{"formula": "Y2Ga3Al", "sg": "Cm", "xc": "r2SCAN", "bulk modulus B [GPa]": 81}
{"formula": "trigonal Pd2CuAl3", "sg": "P-3m1", "xc": "r2SCAN", "bulk modulus B [GPa]": 161}
{"formula": "hexagonal Dy3CuSnSe7", "sg": "P6_3", "xc": "r2SCAN", "bulk modulus B [GPa]": 56}
{"formula": "monoclinic Ca2In3Ga2", "sg": "C2/m", "xc": "r2SCAN", "bulk modulus B [GPa]": 47}
{"formula": "orthorhombic Y4Ni3Si", "sg": "Pmm2", "xc": "r2SCAN", "bulk modulus B [GPa]": 80}
{"formula": "DyHg2", "sg": "P6/mmm", "xc": "r2SCAN", "bulk modulus B [GPa]": 75}
{"formula": "monoclinic Sb4O5Br2", "sg": "P2_1/c", "xc": "r2SCAN", "bulk modulus B [GPa]": 32}
{"formula": "rhombohedral LiSc3I8", "sg": "R-3m", "xc": "r²SCAN+rVV10", "bulk modulus B [GPa]": 18}
{"formula": "cubic CuAl7", "sg": "Fm-3m", "xc": "r2SCAN", "bulk modulus B [GPa]": 99}
{"formula": "monoclinic Lu2Si2O7 (lutetium disilicate)", "sg": "P2_1/c", "xc": "r2SCAN", "bulk modulus B [GPa]": 153}
{"formula": "orthorhombic V13Al3", "sg": "Amm2", "xc": "r2SCAN", "bulk modulus B [GPa]": 143}
{"formula": "β-anhydrous magnesium sulfate", "xc": "r2SCAN", "bulk modulus B [GPa]": 38, "lab value": "MgSO4 (Cmcm): bulk modulus = 64.11 GPa (neutron powder diffraction to 6.4 GPa at room temperature)"}
{"formula": "orthorhombic CsTeF5 (caesium pentafluorotellurate(IV))", "sg": "Pnma", "xc": "r2SCAN", "bulk modulus B [GPa]": 13}
{"formula": "tetragonal Cu2NiO4", "sg": "I4_1/a", "xc": "r²SCAN+U", "bulk modulus B [GPa]": 148}
{"formula": "Sr6MgIn", "sg": "I4/mmm", "xc": "r2SCAN", "bulk modulus B [GPa]": 17}
{"formula": "orthorhombic Rh3Pt2Ga3", "sg": "Immm", "xc": "r2SCAN", "bulk modulus B [GPa]": 215}
{"formula": "NbRuTe", "sg": "R-3m", "xc": "r²SCAN+rVV10", "bulk modulus B [GPa]": 57}
{"formula": "triclinic Ni(NO3)2·4H2O", "sg": "P-1", "xc": "r²SCAN+U+rVV10", "bulk modulus B [GPa]": 32}
{"formula": "monoclinic C8H4O4Zn", "sg": "P2_1/c", "xc": "r²SCAN+rVV10", "bulk modulus B [GPa]": 18}
{"formula": "orthorhombic Sr3Ca3Pd4", "sg": "Amm2", "xc": "r2SCAN", "bulk modulus B [GPa]": 39}
{"formula": "rhombohedral Ba2MgAg6Ga", "sg": "R-3m", "xc": "r2SCAN", "bulk modulus B [GPa]": 47}
{"formula": "orthorhombic Ba3Ge5", "sg": "Cmcm", "xc": "r2SCAN", "bulk modulus B [GPa]": 39}
{"formula": "tetragonal CoZn8", "sg": "I4/mmm", "xc": "r2SCAN", "bulk modulus B [GPa]": 103}
{"formula": "trigonal InHfNbO6", "sg": "P-31c", "xc": "r2SCAN", "bulk modulus B [GPa]": 177}
{"formula": "SrRh6Sb3As", "sg": "P-6m2", "xc": "r2SCAN", "bulk modulus B [GPa]": 160}
{"formula": "Hf2ZrGa", "sg": "P4/mmm", "xc": "r2SCAN", "bulk modulus B [GPa]": 111}
{"formula": "monoclinic Cu2Ga2SeS3", "sg": "C2", "xc": "r2SCAN", "bulk modulus B [GPa]": 81}
{"formula": "orthorhombic La3Ni4Ge2Si2", "sg": "Immm", "xc": "r2SCAN", "bulk modulus B [GPa]": 106}
{"formula": "tetragonal Sc2MgPt2", "sg": "P4/mbm", "xc": "r2SCAN", "bulk modulus B [GPa]": 114}
{"formula": "ScCo2Ni4", "sg": "I4/mmm", "xc": "r2SCAN", "bulk modulus B [GPa]": 176}
{"formula": "tetragonal Sr4YTe5", "sg": "I4/m", "xc": "r²SCAN+rVV10", "bulk modulus B [GPa]": 42}
{"formula": "Sc3PtSi3", "sg": "Pnma", "xc": "r2SCAN", "bulk modulus B [GPa]": 128}